First-principles data

InGaS3 (space group P6_1), uniaxial strain ∥ [0001]: -4.5%
functional: HSE12s
calculated Eg (direct): 3.397 eV
experiment: unstrained InGaS3 (P61): band gap 2.73 eV (imaging spectroscopic ellipsometry)

C2H4O2SSe (space group Pc), 4.5 GPa
functional: HSE06+D3(BJ)
atomic volume: 9.7 Å3/atom
experiment: C2H4O2SSe (Pc) at ambient pressure: volume 11.87 Å³/atom (173 K, diffraction)

Cu3P (space group Pm-3m)
functional: LDA
calculated bandgap energy: 0.47 eV

Cu2AlIn5P4S4 (space group I-42m)
functional: HSE06
crystal density: 4.457 g/cm³
avg. NN distance rNN: 2.408 Å
lattice parameter a: 5.702 Å
unit-cell edge length c: 22.47 Å
mean distance between the aluminum site and the 4 closest atoms: 2.372 Å

Na2AgTlF6 (space group R3)
functional: r2SCAN
E_form: -2.25 eV atom⁻¹

Mo3GaC2 (space group P6_3/mmc)
functional: HSE06
incompressibility: 245 GPa

Ga4NP2As (space group Cm), +1.5% uniaxial strain along [001]
functional: SOGGA
atomic volume: 18.1 Å3/atom

MnPtAg2 (space group P4/mmm), 2.5 GPa
functional: r2SCAN
density of electronic states g(E) within roughly 0.2 eV on either side of the Fermi level: 0.267 states/eV per atom
⟨vF⟩: 7.196 10⁵ m/s
spin polarization near the Fermi level: -14.36 %
maximum site-projected spin moment: 4.405 μ_B